Computed values

Hf2MoCN2 (Imm2, No. 44) by DFT-r2SCAN → DOS near EF (about ±0.2 eV) 0.363 states/eV per atom
vanadium nitride (Fm-3m, No. 225) by DFT-PBE → K0 314 GPa [measured: VN (Fm-3m): bulk modulus 267.7 GPa (film, from elastic constants measured by line-focus acoustic microscopy)]
GeSi2N4 (Pm, No. 6), +1% equibiaxial strain in (001) by PET-MAD-S 1.6 (machine-learned potential) → cell volume per atom 11.1 Å3/atom
RuB2 (Fddd) by r2SCAN+D3(BJ)-ATM+SOC (remark: doubtful: it includes the strain energy of another functional's geometry) → heat of formation -0.14 eV/atom
ordered Hf0.25Zr0.75O2 (C2/m, No. 12) by SevenNet-l3i5 (machine-learned potential) → cell volume per atom 13.2 Å3/atom
LaYGa2O6 (P4/mmm, No. 123) by GW (G0W0@PBEsol) → calculated band gap 4.37 eV
ordered Si0.75Sn0.25 (P-4m2, No. 115), -0.8% equibiaxial strain in (001) by DFT-PBE → perpendicular strain ε⊥ along the (001) normal 0.630 %
TaW2N3 (P-62c, No. 190), +1.2% equibiaxial strain in (0001) by DFT-PBEsol → DOS near EF (about ±0.4 eV) 0.450 states/eV per atom, strain energy 6.693 meV atom⁻¹, average of the two in-plane principal stresses (tension taken as positive) 8.699 GPa
Na2ZnSiO4 (Pc), +1.2% biaxial strain in the (001) plane by DFT-r2SCAN (remark: doubtful) → hole effective mass mh* harmonically averaged over directions 4.492 m_e
ScRe6Ge6 (P6/mmm, No. 191) by DFT-r2SCAN (remark: doubtful: it includes the strain energy of another functional's geometry) → heat of formation 0.12 eV/atom
PbTiCl3I3, sheet, +0.8% biaxial strain in its plane by HSEsol → calculated band gap 2.27 eV
PbLaScO4 (I4mm, No. 107) by SevenNet-0 (machine-learned potential) → cell volume per atom 15.2 Å3/atom
rutile germanium dioxide (P42/mnm, No. 136) by DFT-PBEsol → total energy with respect to the P3221 structure -82.15 meV atom⁻¹
Zr3NiSi3 (C2/m, No. 12) by DFT-PBE → cell volume per atom 16.6 Å3/atom
BaCaSi4 (P2/m) by PET-OMAD-S (machine-learned potential) → K0 58 GPa
Si7C (Amm2, No. 38), -2.4% equibiaxial strain in (001) by DFT-r2SCAN → calculated band gap 0.00 eV